Within r²SCAN, Ho4O4(BO3)Cl [No. 14] is found to have an elastic modulus c46 of -7.3 GPa.
CsRb2Sb2Cl9 [No. 164] was studied in r²SCAN+rVV10, where its electron occupation of the 5p subshell per cesium atom equals 6.0, its occupied Cs 5p band centre relative to the VBM equals -7.91 eV, its electron occupation of the 4p subshell per rubidium atom equals 6.0, its occupied Rb 4p band centre relative to the VBM equals -10.67 eV, its electron occupation of the 5s subshell per antimony atom equals 1.9 and its occupied Sb 5s band centre relative to the VBM equals -7.82 eV.
NiSeO4 (nickel(II) selenate) [No. 15] was studied in r²SCAN+U, where its elastic modulus c44 equals 12.1 GPa, its elastic modulus c55 equals 41.5 GPa, its elastic modulus c66 equals 28.4 GPa, its elastic modulus c15 equals -14.8 GPa, its elastic modulus c25 equals 17.4 GPa and its elastic modulus c35 equals -2.3 GPa.
Ba2Ag(BO3)2 [No. 12] was studied in r²SCAN shifted to the HSE06 gap, where its RI (long-wavelength limit) equals 2.29, its high-frequency dielectric constant ε_∞ equals 5.27, its long-wavelength refractive-index anisotropy equals 1.219, its optical anisotropy Δn (589 nm) equals 4.302, its lowest photon energy with direct absorption coefficient α_dir ≥ 1 μm⁻¹ equals 2.06 eV and its computed excess of the optical onset over the energy gap equals 0.02 eV.
Within r²SCAN+rVV10 shifted to the HSE06 gap, C24H14N2 [No. 4] is found to have a refractive index at 589 nm at 28° to the c axis of 1.87, a refractive index along the b axis at 589 nm of 2.14 and a refractive index at 589 nm in a direction 30° from the a axis of 2.32.
Sc4Ru2ZnGa [No. 166] was studied in r²SCAN, where its avg. Bader charge (Sc) equals 1.49 e, its avg. Bader charge (Ru) equals -1.94 e, its avg. Bader charge (Zn) equals -0.92 e and its avg. Bader charge (Ga) equals -1.16 e.
Within r²SCAN, MgSnN2 [I-42d] is found to have a B/G ratio of 2.07, a longitudinal speed of sound of 6.57 km s⁻¹, a transverse elastic wave velocity v_t of 3.56 km s⁻¹, an average sound speed v_avg of 3.97 km s⁻¹, a Θ_D of 492 K and a κ_ph,min of 1.3 W/(m K).
Within HSE, C12H8B2I2 [No. 12] is found to have a computed E_g^dir of 2.48 eV, a computed energy gap including spin-orbit interaction of 2.24 eV and a computed lowest direct bandgap including spin-orbit interaction of 2.37 eV.
Within r²SCAN, FeNi3 [No. 47] is found to have a local magnetic moment on Fe of 3.05 μB. Experiment gives FeNi3 (Pm-3m) an ordered moment of 2.75 μB (for Fe, neutron diffraction).
Within r²SCAN+rVV10, Y4SnGeTe2 [I-4m2] is found to have an yttrium 4d density of states at the Fermi energy per eV per yttrium atom of 0.15, a tin 5s density of states at the Fermi energy per eV per tin atom of 0.001, a tin 5p density of states at the Fermi energy per eV per tin atom of 0.18, a germanium 4s density of states at the Fermi energy per eV per germanium atom of 0.00, a germanium 4p density of states at the Fermi energy per eV per germanium atom of 0.13 and a tellurium 5s density of states at the Fermi energy per eV per tellurium atom of 0.00.
Sc3Pt2Zn9 [No. 71] was studied in r²SCAN, where its computed bandgap equals 0.00 eV.
KMnPuSe3 [No. 63] was studied in r²SCAN+rVV10, where its d_NN(Mn–Se) equals 2.48 Å, its d_NN(Pu–Se) equals 2.92 Å and its d_NN(K–Se) equals 3.33 Å.
AcRh(BO3)2 [No. 148] was studied in r²SCAN, where its computed E_g^dir equals 2.40 eV and its computed energy gap including spin-orbit interaction equals 2.20 eV.
Y2SeS2 [No. 71] was studied in r²SCAN+rVV10, where its hydrostatic pressure coefficient of the energy gap equals -74.4 meV/GPa, its computed V(dE_g/dV) equals 3.94 eV, its computed slope of the minimum direct gap vs. ln(V/V_0) equals 2.17 eV and its K equals 53.0 GPa.
Ba3P14 [No. 14] was studied in r²SCAN, where its electron occupation of the 5p subshell per barium atom equals 6.0, its occupied Ba 5p band centre relative to the VBM equals -12.97 eV, its electron occupation of the 3p subshell per phosphorus atom equals 3.6 and its occupied P 3p band centre relative to the VBM equals -3.02 eV.
Cu2Se (dicopper selenide) [No. 12] was studied in r²SCAN+rVV10, where its electric field gradient (EFG) V_zz at selenium nuclei equals 7.10 ×10²¹ V/m² and its EFG asymmetry parameter η at the Se site equals 1.
Ta2W [No. 12] was studied in r²SCAN, where its first-neighbor distance r(W–W) equals 2.76 Å and its d_NN(Ta–W) equals 2.77 Å.
Within r²SCAN, Y2ON [No. 15] is found to have an elastic modulus c11 of 311 GPa, an elastic modulus c12 of 107 GPa, an elastic modulus c13 of 75.8 GPa, an elastic modulus c22 of 316 GPa, an elastic modulus c23 of 75.9 GPa and an elastic modulus c33 of 337 GPa.
Within r²SCAN shifted to the HSE06 gap, KMgCl2F [P4/mmm] is found to have an index of refraction at 589 nm for light polarized perpendicular to the c-axis of 1.64 and a n_c(589 nm) of 1.58.
rhombohedral perovskite cesium triiodogermanate was studied in r²SCAN+rVV10, where its hydrostatic pressure coefficient of the energy gap equals -381 meV/GPa, its computed V(dE_g/dV) equals 5.16 eV, its computed slope of the minimum direct gap vs. ln(V/V_0) equals 5.16 eV and its K equals 13.5 GPa.
AgCoS2 [No. 194] was studied in r²SCAN, where its computed bandgap equals 0.62 eV.
Within r²SCAN+rVV10 shifted to the HSE06 gap, MgTlSb [No. 62] is found to have a RI (long-wavelength limit) of 4.44, a high-frequency dielectric constant ε_∞ of 19.7, a refractive index at 589 nm of 5.74, a long-wavelength refractive-index anisotropy of 0.285, an optical anisotropy Δn (589 nm) of 0.451 and a lowest photon energy with direct absorption coefficient α_dir ≥ 1 μm⁻¹ of 1.14 eV.
Within r²SCAN, K3OsO4(OH)2 [No. 11] is found to have a Weiss temperature of 0.82 K.
Within r²SCAN, Ca2Cu5Ga4 [No. 69] is found to have an imaginary part of the interband dielectric function at 3 eV of 8.8 and an imaginary part of the interband dielectric function at 5 eV of 6.3.